First-principles data

- RbKCdPb (Ama2): r2SCAN r2SCAN gap without the coupling 0.25 eV
- CsLiSi2O5 (P21): r2SCAN r2SCAN gap without the coupling 5.59 eV
- C15H12ClN3O5 (P21): r2SCAN r2SCAN gap without the coupling 1.69 eV
- TlAcO3 (P21/m): r2SCAN r2SCAN gap without the coupling 1.55 eV
- YAgW2O8 (C2/m): r2SCAN r2SCAN gap without the coupling 3.33 eV
- K2PbAs2O7 (R32): r2SCAN r2SCAN gap without the coupling 3.65 eV
- SrNbO2N (P4mm): r2SCAN r2SCAN gap without the coupling 2.02 eV [experiment: SrNbO2N (alloy, I4/mcm): band gap 1.9 eV (optical absorption edge)]
- C6H12PN3 (R3m): r2SCAN r2SCAN gap without the coupling 4.13 eV
- K2LiBO3 (C2): r2SCAN r2SCAN gap without the coupling 4.48 eV
- C10H16O5 (P1): r2SCAN r2SCAN gap without the coupling 5.96 eV
- RbInS2 (I4/mcm): r2SCAN r2SCAN gap without the coupling 2.74 eV
- Ba2InSbTe5 (Pnma): r2SCAN r2SCAN gap without the coupling 0.95 eV
- C16H40As2N2Se6 (P-1): r2SCAN r2SCAN gap without the coupling 2.44 eV
- C16H14O5 (P-1): r2SCAN r2SCAN gap without the coupling 1.83 eV
- BaSrSiSe4 (P21/m): r2SCAN r2SCAN gap without the coupling 2.65 eV
- NaLaIn2Cl6 (R3): r2SCAN r2SCAN gap without the coupling 3.81 eV
- Sr2CaBiN (P4/mmm): r2SCAN r2SCAN gap without the coupling 0.41 eV
- KMgAs (P4/nmm): r2SCAN r2SCAN gap without the coupling 1.86 eV
- RbNbOBr2Cl2 (C2): r2SCAN r2SCAN gap without the coupling 2.27 eV
- Cs2RbK2CuSb2 (R-3m): r2SCAN r2SCAN gap without the coupling 1.59 eV
- Na2MgCuH5 (Cmc21): r2SCAN r2SCAN gap without the coupling 2.75 eV
- C20H24Br2N8O6S2 (P-1): r2SCAN r2SCAN gap without the coupling 2.08 eV
- FrTl3Br8 (P-3m1): r2SCAN r2SCAN gap without the coupling 1.79 eV
- Ba2BiTaS6 (C2/m): r2SCAN r2SCAN gap without the coupling 1.16 eV
- CaAg2SiF8 (P2/m): r2SCAN r2SCAN gap without the coupling 2.54 eV
- Sr2CdAs2 (Cmc21): r2SCAN r2SCAN gap without the coupling 1.02 eV
- LiNbSe3 (Cc): r2SCAN r2SCAN gap without the coupling 0.80 eV
- Rb2Zn3PtF12 (R-3m): r2SCAN r2SCAN gap without the coupling 2.28 eV
- PbZrO3 (R-3): r2SCAN r2SCAN gap without the coupling 3.29 eV
- Rb3HgZn2F9 (P-3m1): r2SCAN r2SCAN gap without the coupling 2.74 eV
- Sr3WO5Cl2 (Cmcm): r2SCAN r2SCAN gap without the coupling 4.02 eV
- C6H4Ag2AsNO6 (P21): r2SCAN r2SCAN gap without the coupling 0.96 eV